Calculated properties

Zn5Hg2S5Se2 (space group R3m), (0001) plane strained biaxially by -0.8%
functional: DFT-HSE06
atomic volume: 22.3 Å^3/atom

AuAg8 (space group I4/mmm)
functional: DFT-PBEsol
atomic volume: 16.7 Å^3/atom

SnMg2SiN4 (space group I-42m), external pressure of 1.5 GPa
functional: MACE-MPA-0+D3(BJ) (machine-learned potential)
atomic volume: 12.0 Å^3/atom

In2MgSeSTe2 (space group P1), 67% unlike-species pairs, P1 ordering
functional: DFT-PBEsol
atomic volume: 30.6 Å^3/atom

Ga2As2Se3Te3 (space group P2/m)
functional: HSE06+D3(BJ)
atomic volume: 23.3 Å^3/atom

InB3N4 (space group Amm2)
functional: PET-OMAD-S (machine-learned potential)
atomic volume: 9.7 Å^3/atom

MnNaAsO4 (space group I-4)
functional: SevenNet-0 (machine-learned potential)
atomic volume: 16.5 Å^3/atom
lab value: MnNaAsO4 (Pnma): volume = 12.76 Å³/atom (diffraction)

Ni6CuW (space group P4/mmm)
functional: PET-OMat-S (machine-learned potential)
atomic volume: 11.4 Å^3/atom

PbCaSeS (space group P4mm)
functional: DFT-r2SCAN
atomic volume: 26.5 Å^3/atom

AuYBa2O6 (space group P4/mmm), 67% unlike-species pairs, P4/mmm ordering
functional: DFT-PBEsol
atomic volume: 14.8 Å^3/atom

K3SF (space group Pm-3m)
functional: DFT-r2SCAN
atomic volume: 25.3 Å^3/atom

SrIn (space group P63/mmc)
functional: r2SCAN+D3(BJ)-ATM
atomic volume: 41.0 Å^3/atom

NiPtSi2 (space group Pmn21)
functional: HISS+SOC
atomic volume: 13.2 Å^3/atom

Cu7Rh (space group P-6m2)
functional: DFT-PBEsol
atomic volume: 13.0 Å^3/atom

cubic perovskite SrTaO3 (space group Pm-3m), +1.5% biaxial strain in the (110) plane
functional: r2SCAN+SOC
atomic volume: 13.3 Å^3/atom

In5AlAs4Sb2 (space group Pmm2)
functional: TM
atomic volume: 29.1 Å^3/atom

Ti3Y5N8 (space group R-3m), -1.6% uniaxial strain parallel to [1-100]
functional: HISS
atomic volume: 12.1 Å^3/atom

CuCoAs (space group F-43m)
functional: DFT-PBEsol
atomic volume: 13.6 Å^3/atom

Al8Y3Ca (space group R3m), (0001) plane strained biaxially by -2%
functional: MACE-MPA-0 (machine-learned potential)
atomic volume: 19.9 Å^3/atom

VCr2CdO6 (space group R3), +2% uniaxial strain parallel to [11-20]
functional: DFT-r2SCAN
atomic volume: 10.5 Å^3/atom

MoCo4Ni3 (space group I4/mmm), at 6 GPa
functional: EAM (force field)
atomic volume: 11.2 Å^3/atom

Au7Nb6 (space group R-3m)
functional: HSE03
atomic volume: 17.8 Å^3/atom

Ni3Pd2PtMnFe (space group Pm), external pressure of 4.5 GPa
functional: DFT-HSE06
remark: doubtful: the cell isn't fully relaxed
atomic volume: 13.4 Å^3/atom

Ba2NaKBr6 (space group R3)
functional: PET-OMAD-S (machine-learned potential)
atomic volume: 38.1 Å^3/atom